Within GGA-PBE, Ba$_{2}$AlAs (Amm2) is found to have a transverse speed of sound in a polycrystal of 1.933 km/s and an elastic Debye temperature of 196.8 K.

Co2TiSnO6 (R3) was studied in rigid-ion Morse (force field), where its transverse speed of sound in a polycrystal equals 3.402 km/s and its elastic Debye temperature equals 508.5 K.

HfZrTi$_{2}$Si$_{3}$Ge (Pm) was studied in PET-OMAD-S (machine-learned potential), where its transverse speed of sound in a polycrystal equals 3.580 km/s and its elastic Debye temperature equals 468.4 K.

Within Stillinger-Weber (force field), Cd$_{3}$ZnTeSe$_{3}$ (R3m) is found to have a transverse speed of sound in a polycrystal of 2.244 km/s and an elastic Debye temperature of 245.5 K.

Ca$_{6}$SnGeO$_{2}$ (Fm$\bar{3}$m) was studied in MACE-MPA-0 (machine-learned potential), where its transverse speed of sound in a polycrystal equals 3.649 km/s and its elastic Debye temperature equals 424.7 K.

Within PET-OMat-S (machine-learned potential), Cd4SeS2Te (Pm) is found to have a transverse speed of sound in a polycrystal of 1.650 km/s and an elastic Debye temperature of 179.0 K.

Within SevenNet-0 (machine-learned potential), Hf2Ti2NbC4N (Imm2) is found to have a transverse speed of sound in a polycrystal of 3.909 km/s and an elastic Debye temperature of 577.6 K.

Experimentally, MgTiO3 (R-3) has a Debye temperature of 687 K (from elastic constants, from the density and sound velocities measured by Liebermann). Experimentally, MgTiO3 (ilmenite structure, R-3) has a transverse speed of sound of 4.49 km/s (polycrystal). Within GGA-PBE, magnesium titanate (MgTiO$_{3}$) (C2/m) is found to have a transverse speed of sound in a polycrystal of 3.188 km/s and an elastic Debye temperature of 474.8 K.

TaVF (Cm) was studied in DFT-LDA, where its transverse speed of sound in a polycrystal equals 2.509 km/s and its elastic Debye temperature equals 356.8 K.

Within GGA-PBEsol, Na9Sb2P (Immm) is found to have a transverse speed of sound in a polycrystal of 2.212 km/s and an elastic Debye temperature of 253.0 K.

Sr2TeSe (P4/mmm) was studied in GGA-PBEsol, where its transverse speed of sound in a polycrystal equals 2.278 km/s and its elastic Debye temperature equals 234.1 K.

Within PET-OMat-S (machine-learned potential), CoNi$_{2}$Sn$_{2}$S$_{2}$ (C2/m) is found to have a transverse speed of sound in a polycrystal of 2.350 km/s and an elastic Debye temperature of 307.7 K.

Zr$_{4}$Ni$_{3}$PdSn$_{4}$ (P$\bar{4}$3m) was studied in PET-OMat-S (machine-learned potential), where its transverse speed of sound in a polycrystal equals 2.904 km/s and its elastic Debye temperature equals 354.9 K.

Within PET-MAD-S 1.6 (machine-learned potential), Tl$_{3}$NSeS$_{2}$ (Cm) (remark: doubtful: it relaxed to a cell whose proportions differ from the given one's by over 8%) is found to have a transverse speed of sound in a polycrystal of 0.973 km/s and an elastic Debye temperature of 111.9 K.

Ta$_{4}$NbWC$_{2}$N$_{4}$ (Imm2) was studied in PET-OMAD-S (machine-learned potential), where its transverse speed of sound in a polycrystal equals 3.624 km/s and its elastic Debye temperature equals 533.6 K.

Within DFT-LDA, Li$_{2}$BaCaH$_{6}$ (Fm$\bar{3}$m) is found to have a transverse speed of sound in a polycrystal of 4.070 km/s and an elastic Debye temperature of 607.5 K.

Pd$_{6}$Bi$_{3}$SbSe$_{4}$ (Cm) was studied in PET-OMAD-S (machine-learned potential), where its transverse speed of sound in a polycrystal equals 1.250 km/s and its elastic Debye temperature equals 152.7 K.

Within PET-OMat-S (machine-learned potential), Al4P2AsSb (Pmm2) is found to have a transverse speed of sound in a polycrystal of 3.460 km/s and an elastic Debye temperature of 399.2 K.

Within SevenNet-l3i5 (machine-learned potential), V$_{2}$CoNiSiGe (I2$_{1}$2$_{1}$2$_{1}$) is found to have a transverse speed of sound in a polycrystal of 2.474 km/s and an elastic Debye temperature of 347.8 K.

Hg2In3GaSe8 (C2) was studied in PET-OMat-S (machine-learned potential), where its transverse speed of sound in a polycrystal equals 1.571 km/s and its elastic Debye temperature equals 167.6 K.

Within EAM (force field), Co$_{3}$Cu (Pm$\bar{3}$m) is found to have a transverse speed of sound in a polycrystal of 2.646 km/s and an elastic Debye temperature of 394.0 K.

Na$_{4}$TiSnO$_{6}$ (C2) was studied in MACE-MPA-0 (machine-learned potential), where its transverse speed of sound in a polycrystal equals 3.602 km/s and its elastic Debye temperature equals 518.5 K.

Within MACE-MPA-0 (machine-learned potential), AlGa$_{5}$N$_{6}$ (P31m) is found to have a transverse speed of sound in a polycrystal of 4.309 km/s and an elastic Debye temperature of 629.5 K.

Within GGA-PBE, Cs$_{2}$Pb$_{2}$IBr$_{5}$ (I4/mmm) is found to have a transverse speed of sound in a polycrystal of 1.313 km/s and an elastic Debye temperature of 123.2 K.